DFT results

## CaCd7O8 (P-6m2), temperature: 300
HSE06 results
lattice thermal conductivity in its best direction at 300 K by the Boltzmann equation in HSE06: 16.94 W/(m K)
mean lattice thermal conductivity with one isotope of each element at 300 K by the Boltzmann equation in HSE06: 11.85 W/(m K)
share of the heat-carrying phonons' scattering that is by four-phonon collisions at 300 K by the Boltzmann equation in HSE06: 12.2 %
free path beyond which half of the heat is carried at 300 K by the Boltzmann equation in HSE06: 123.1 nm
lattice thermal conductivity along a at 300 K by the Boltzmann equation in HSE06: 9.04 W/(m K)
lattice thermal conductivity along b at 300 K by the Boltzmann equation in HSE06: 9.04 W/(m K)

## LaPO4 (P21/c), temperature: 300
HSE06 results
lattice thermal conductivity in its best direction at 300 K by the Boltzmann equation in HSE06: 3.66 W/(m K)
mean lattice thermal conductivity with one isotope of each element at 300 K by the Boltzmann equation in HSE06: 2.95 W/(m K)
share of the heat-carrying phonons' scattering that is by four-phonon collisions at 300 K by the Boltzmann equation in HSE06: 7.9 %
free path beyond which half of the heat is carried at 300 K by the Boltzmann equation in HSE06: 14.8 nm
lattice thermal conductivity along a at 300 K by the Boltzmann equation in HSE06: 3.59 W/(m K)
lattice thermal conductivity along b at 300 K by the Boltzmann equation in HSE06: 2.71 W/(m K)
experiment: thermal conductivity = 3.61 W/(m K) (polycrystal, 298 K, from thermal diffusivity)

## GeV<sub>3</sub>O<sub>9</sub> (P42<sub>1</sub>2, No. 90), temperature: 300
HSE06 results
remark: without scattering by spins
lattice thermal conductivity in its best direction at 300 K by the Boltzmann equation in HSE06: 3.50 W/(m K)
mean lattice thermal conductivity with one isotope of each element at 300 K by the Boltzmann equation in HSE06: 3.31 W/(m K)
lattice thermal conductivity along a at 300 K by the Boltzmann equation in HSE06: 3.18 W/(m K)
lattice thermal conductivity along b at 300 K by the Boltzmann equation in HSE06: 3.18 W/(m K)
lattice thermal conductivity along c at 300 K by the Boltzmann equation in HSE06: 3.50 W/(m K)

## AgHg2GaS4 (I-42m), temperature: 300
HSE06 results
lattice thermal conductivity in its best direction at 300 K by the Boltzmann equation in HSE06: 0.81 W/(m K)
mean lattice thermal conductivity with one isotope of each element at 300 K by the Boltzmann equation in HSE06: 0.78 W/(m K)
share of the heat-carrying phonons' scattering that is by four-phonon collisions at 300 K by the Boltzmann equation in HSE06: 37.2 %
free path beyond which half of the heat is carried at 300 K by the Boltzmann equation in HSE06: 32.6 nm
lattice thermal conductivity along a at 300 K by the Boltzmann equation in HSE06: 0.81 W/(m K)
lattice thermal conductivity along b at 300 K by the Boltzmann equation in HSE06: 0.81 W/(m K)

## NbVO<sub>4</sub> (C2/m, No. 12), temperature: 300
HSE06 results
remark: without scattering by spins
lattice thermal conductivity in its best direction at 300 K by the Boltzmann equation in HSE06: 13.48 W/(m K)
mean lattice thermal conductivity with one isotope of each element at 300 K by the Boltzmann equation in HSE06: 9.88 W/(m K)
lattice thermal conductivity along a at 300 K by the Boltzmann equation in HSE06: 7.38 W/(m K)
lattice thermal conductivity along b at 300 K by the Boltzmann equation in HSE06: 13.48 W/(m K)
lattice thermal conductivity along c at 300 K by the Boltzmann equation in HSE06: 8.73 W/(m K)

## Al<sub>2</sub>GeO<sub>5</sub> (Cmcm, No. 63)
HSE06 results
lattice thermal conductivity in its best direction at 300 K by the Boltzmann equation in HSE06: 10.23 W/(m K)

## Mg<sub>3</sub>WN<sub>4</sub> (Pmn2<sub>1</sub>, No. 31), temperature: 300
HSE06 results
lattice thermal conductivity in its best direction at 300 K by the Boltzmann equation in HSE06: 39.21 W/(m K)
mean lattice thermal conductivity with one isotope of each element at 300 K by the Boltzmann equation in HSE06: 36.90 W/(m K)
share of the heat-carrying phonons' scattering that is by four-phonon collisions at 300 K by the Boltzmann equation in HSE06: 2.2 %
free path beyond which half of the heat is carried at 300 K by the Boltzmann equation in HSE06: 197.8 nm
lattice thermal conductivity along a at 300 K by the Boltzmann equation in HSE06: 37.02 W/(m K)
lattice thermal conductivity along b at 300 K by the Boltzmann equation in HSE06: 30.37 W/(m K)

## Ba<sub>2</sub>HfO<sub>4</sub> (I4/mmm, No. 139)
HSE06 results
lattice thermal conductivity in its best direction at 300 K by the Boltzmann equation in HSE06: 4.20 W/(m K)

## MgGa2SnN4 (I-42m)
HSE06 results
lattice thermal conductivity in its best direction at 300 K by the Boltzmann equation in HSE06: 72.67 W/(m K)

## monoclinic Sr<sub>2</sub>SiO<sub>4</sub>, temperature: 300
HSE06 results
lattice thermal conductivity in its best direction at 300 K by the Boltzmann equation in HSE06: 2.06 W/(m K)
mean lattice thermal conductivity with one isotope of each element at 300 K by the Boltzmann equation in HSE06: 1.68 W/(m K)
share of the heat-carrying phonons' scattering that is by four-phonon collisions at 300 K by the Boltzmann equation in HSE06: 12.1 %
free path beyond which half of the heat is carried at 300 K by the Boltzmann equation in HSE06: 12.9 nm
lattice thermal conductivity along a at 300 K by the Boltzmann equation in HSE06: 1.52 W/(m K)
lattice thermal conductivity along b at 300 K by the Boltzmann equation in HSE06: 2.06 W/(m K)

## FeVO<sub>4</sub>-II, temperature: 300
HSE06 results
remark: without scattering by spins
lattice thermal conductivity in its best direction at 300 K by the Boltzmann equation in HSE06: 9.90 W/(m K)
mean lattice thermal conductivity with one isotope of each element at 300 K by the Boltzmann equation in HSE06: 8.12 W/(m K)
lattice thermal conductivity along a at 300 K by the Boltzmann equation in HSE06: 9.90 W/(m K)
lattice thermal conductivity along b at 300 K by the Boltzmann equation in HSE06: 7.55 W/(m K)
lattice thermal conductivity along c at 300 K by the Boltzmann equation in HSE06: 6.88 W/(m K)

## Sr2ZnWO6 (P21/c), temperature: 300
HSE06 results
lattice thermal conductivity in its best direction at 300 K by the Boltzmann equation in HSE06: 2.87 W/(m K)
mean lattice thermal conductivity with one isotope of each element at 300 K by the Boltzmann equation in HSE06: 2.69 W/(m K)
share of the heat-carrying phonons' scattering that is by four-phonon collisions at 300 K by the Boltzmann equation in HSE06: 10.5 %
free path beyond which half of the heat is carried at 300 K by the Boltzmann equation in HSE06: 10.6 nm
lattice thermal conductivity along a at 300 K by the Boltzmann equation in HSE06: 2.80 W/(m K)
lattice thermal conductivity along b at 300 K by the Boltzmann equation in HSE06: 2.46 W/(m K)

## BaSn2P2 (R-3m), temperature: 300
HSE06+D3 results
remark: without scattering by electrons
lattice thermal conductivity in its best direction at 300 K by the Boltzmann equation in HSE06: 10.22 W/(m K)
mean lattice thermal conductivity with one isotope of each element at 300 K by the Boltzmann equation in HSE06: 10.37 W/(m K)
lattice thermal conductivity along a at 300 K by the Boltzmann equation in HSE06: 10.22 W/(m K)
lattice thermal conductivity along b at 300 K by the Boltzmann equation in HSE06: 10.22 W/(m K)
lattice thermal conductivity along c at 300 K by the Boltzmann equation in HSE06: 8.22 W/(m K)

## YAgTe<sub>2</sub> (P-42<sub>1</sub>m, No. 113), temperature: 300
HSE06 results
lattice thermal conductivity in its best direction at 300 K by the Boltzmann equation in HSE06: 1.13 W/(m K)
mean lattice thermal conductivity with one isotope of each element at 300 K by the Boltzmann equation in HSE06: 1.13 W/(m K)
share of the heat-carrying phonons' scattering that is by four-phonon collisions at 300 K by the Boltzmann equation in HSE06: 11.9 %
free path beyond which half of the heat is carried at 300 K by the Boltzmann equation in HSE06: 21.1 nm
lattice thermal conductivity along a at 300 K by the Boltzmann equation in HSE06: 1.13 W/(m K)
lattice thermal conductivity along b at 300 K by the Boltzmann equation in HSE06: 1.13 W/(m K)

## delta-AlO(OH) (Pmn2<sub>1</sub>, No. 31), temperature: 300
HSE06 results
lattice thermal conductivity in its best direction at 300 K by the Boltzmann equation in HSE06: 38.51 W/(m K)
mean lattice thermal conductivity with one isotope of each element at 300 K by the Boltzmann equation in HSE06: 27.64 W/(m K)
share of the heat-carrying phonons' scattering that is by four-phonon collisions at 300 K by the Boltzmann equation in HSE06: 5.0 %
free path beyond which half of the heat is carried at 300 K by the Boltzmann equation in HSE06: 23.6 nm
lattice thermal conductivity along a at 300 K by the Boltzmann equation in HSE06: 38.51 W/(m K)
lattice thermal conductivity along b at 300 K by the Boltzmann equation in HSE06: 21.07 W/(m K)
experiment: thermal conductivity = 10.9 W/(m K) (polycrystal, 295 K, time-domain thermoreflectance)

## Er<sub>2</sub>Si<sub>2</sub>O<sub>7</sub> (C2/m, No. 12), temperature: 300
HSE06 results
lattice thermal conductivity in its best direction at 300 K by the Boltzmann equation in HSE06: 11.58 W/(m K)
mean lattice thermal conductivity with one isotope of each element at 300 K by the Boltzmann equation in HSE06: 9.44 W/(m K)
share of the heat-carrying phonons' scattering that is by four-phonon collisions at 300 K by the Boltzmann equation in HSE06: 9.9 %
free path beyond which half of the heat is carried at 300 K by the Boltzmann equation in HSE06: 68.0 nm
lattice thermal conductivity along a at 300 K by the Boltzmann equation in HSE06: 11.26 W/(m K)
lattice thermal conductivity along b at 300 K by the Boltzmann equation in HSE06: 7.28 W/(m K)
experiment: thermal conductivity = 4.6 W/(m K) (polycrystal, 295 K, steady-state thermoreflectance)

## CeTh<sub>3</sub>O<sub>8</sub> (R-3m, No. 166), temperature: 300
HSE06 results
lattice thermal conductivity in its best direction at 300 K by the Boltzmann equation in HSE06: 9.39 W/(m K)
mean lattice thermal conductivity with one isotope of each element at 300 K by the Boltzmann equation in HSE06: 9.24 W/(m K)
share of the heat-carrying phonons' scattering that is by four-phonon collisions at 300 K by the Boltzmann equation in HSE06: 4.8 %
free path beyond which half of the heat is carried at 300 K by the Boltzmann equation in HSE06: 22.0 nm
lattice thermal conductivity along a at 300 K by the Boltzmann equation in HSE06: 9.39 W/(m K)
lattice thermal conductivity along b at 300 K by the Boltzmann equation in HSE06: 9.39 W/(m K)

## wurtzite-derived Mg2SbN3 (Cmc21), temperature: 300
HSE06 results
lattice thermal conductivity in its best direction at 300 K by the Boltzmann equation in HSE06: 48.16 W/(m K)
mean lattice thermal conductivity with one isotope of each element at 300 K by the Boltzmann equation in HSE06: 43.17 W/(m K)
share of the heat-carrying phonons' scattering that is by four-phonon collisions at 300 K by the Boltzmann equation in HSE06: 2.3 %
free path beyond which half of the heat is carried at 300 K by the Boltzmann equation in HSE06: 295.2 nm
lattice thermal conductivity along a at 300 K by the Boltzmann equation in HSE06: 38.06 W/(m K)
lattice thermal conductivity along b at 300 K by the Boltzmann equation in HSE06: 38.87 W/(m K)

## Li<sub>2</sub>BaMg(PO<sub>4</sub>)<sub>2</sub> (P-3, No. 147)
HSE06 results
lattice thermal conductivity in its best direction at 300 K by the Boltzmann equation in HSE06: 2.73 W/(m K)

## AgCuHgGeSe<sub>4</sub> (I-4, No. 82), temperature: 300
HSE06 results
lattice thermal conductivity in its best direction at 300 K by the Boltzmann equation in HSE06: 0.81 W/(m K)
mean lattice thermal conductivity with one isotope of each element at 300 K by the Boltzmann equation in HSE06: 0.81 W/(m K)
share of the heat-carrying phonons' scattering that is by four-phonon collisions at 300 K by the Boltzmann equation in HSE06: 30.0 %
free path beyond which half of the heat is carried at 300 K by the Boltzmann equation in HSE06: 54.8 nm
lattice thermal conductivity along a at 300 K by the Boltzmann equation in HSE06: 0.80 W/(m K)
lattice thermal conductivity along b at 300 K by the Boltzmann equation in HSE06: 0.80 W/(m K)

## InAlSb<sub>2</sub> (R3m, No. 160)
HSE06 results
lattice thermal conductivity in its best direction at 300 K by the Boltzmann equation in HSE06: 20.68 W/(m K)

## LiSnP (P6<sub>3</sub>mc, No. 186), temperature: 300
HSE06 results
lattice thermal conductivity in its best direction at 300 K by the Boltzmann equation in HSE06: 9.02 W/(m K)
mean lattice thermal conductivity with one isotope of each element at 300 K by the Boltzmann equation in HSE06: 7.48 W/(m K)
share of the heat-carrying phonons' scattering that is by four-phonon collisions at 300 K by the Boltzmann equation in HSE06: 12.5 %
free path beyond which half of the heat is carried at 300 K by the Boltzmann equation in HSE06: 53.7 nm
lattice thermal conductivity along a at 300 K by the Boltzmann equation in HSE06: 9.02 W/(m K)
lattice thermal conductivity along b at 300 K by the Boltzmann equation in HSE06: 9.02 W/(m K)

## CaAl4O7 (C2/c)
HSE06 results
lattice thermal conductivity in its best direction at 300 K by the Boltzmann equation in HSE06: 12.24 W/(m K)

## ScAsTe (P4/nmm, No. 129), temperature: 300
HSE06 results
remark: without scattering by electrons; metallic, and in good metals electrons carry most of the heat; the lattice part leaves out scattering by electrons, so may be too high
lattice thermal conductivity in its best direction at 300 K by the Boltzmann equation in HSE06: 4.63 W/(m K)
mean lattice thermal conductivity with one isotope of each element at 300 K by the Boltzmann equation in HSE06: 3.64 W/(m K)
lattice thermal conductivity along a at 300 K by the Boltzmann equation in HSE06: 4.63 W/(m K)
lattice thermal conductivity along b at 300 K by the Boltzmann equation in HSE06: 4.63 W/(m K)
lattice thermal conductivity along c at 300 K by the Boltzmann equation in HSE06: 1.53 W/(m K)

## CuZn<sub>2</sub>AlS<sub>4</sub> (I-42m, No. 121)
HSE06 results
lattice thermal conductivity in its best direction at 300 K by the Boltzmann equation in HSE06: 11.52 W/(m K)

## CaSc<sub>2</sub>Te<sub>4</sub> (P2/m, No. 10), temperature: 300
HSE06 results
lattice thermal conductivity in its best direction at 300 K by the Boltzmann equation in HSE06: 4.83 W/(m K)
mean lattice thermal conductivity with one isotope of each element at 300 K by the Boltzmann equation in HSE06: 3.77 W/(m K)
share of the heat-carrying phonons' scattering that is by four-phonon collisions at 300 K by the Boltzmann equation in HSE06: 7.1 %
free path beyond which half of the heat is carried at 300 K by the Boltzmann equation in HSE06: 24.2 nm
lattice thermal conductivity along a at 300 K by the Boltzmann equation in HSE06: 4.12 W/(m K)
lattice thermal conductivity along b at 300 K by the Boltzmann equation in HSE06: 4.83 W/(m K)

## CaAu<sub>2</sub>O<sub>4</sub> (I4<sub>1</sub>/amd, No. 141)
HSE06 results
lattice thermal conductivity in its best direction at 300 K by the Boltzmann equation in HSE06: 14.54 W/(m K)

## Ca<sub>2</sub>InSbN<sub>4</sub> (Pmn2<sub>1</sub>, No. 31)
HSE06 results
lattice thermal conductivity in its best direction at 300 K by the Boltzmann equation in HSE06: 23.38 W/(m K)

## baddeleyite-type NbON
HSE06 results
lattice thermal conductivity in its best direction at 300 K by the Boltzmann equation in HSE06: 21.21 W/(m K)

## monoclinic HfO<sub>2</sub> (P2<sub>1</sub>/c, No. 14)
HSE06 results
lattice thermal conductivity in its best direction at 300 K by the Boltzmann equation in HSE06: 12.73 W/(m K)

## chalcopyrite ZnSiAs2 (I-42d), temperature: 300
HSE06 results
lattice thermal conductivity in its best direction at 300 K by the Boltzmann equation in HSE06: 21.18 W/(m K)
mean lattice thermal conductivity with one isotope of each element at 300 K by the Boltzmann equation in HSE06: 21.84 W/(m K)
share of the heat-carrying phonons' scattering that is by four-phonon collisions at 300 K by the Boltzmann equation in HSE06: 9.3 %
free path beyond which half of the heat is carried at 300 K by the Boltzmann equation in HSE06: 268.2 nm
lattice thermal conductivity along a at 300 K by the Boltzmann equation in HSE06: 21.18 W/(m K)
lattice thermal conductivity along b at 300 K by the Boltzmann equation in HSE06: 21.18 W/(m K)
experiment: thermal conductivity = 0.14 W/(cm K) (300 K)

## GaAlN2 (Pna21), temperature: 300
HSE06 results
lattice thermal conductivity in its best direction at 300 K by the Boltzmann equation in HSE06: 113.82 W/(m K)
mean lattice thermal conductivity with one isotope of each element at 300 K by the Boltzmann equation in HSE06: 116.43 W/(m K)
share of the heat-carrying phonons' scattering that is by four-phonon collisions at 300 K by the Boltzmann equation in HSE06: 1.9 %
free path beyond which half of the heat is carried at 300 K by the Boltzmann equation in HSE06: 815.3 nm
lattice thermal conductivity along a at 300 K by the Boltzmann equation in HSE06: 110.48 W/(m K)
lattice thermal conductivity along b at 300 K by the Boltzmann equation in HSE06: 111.13 W/(m K)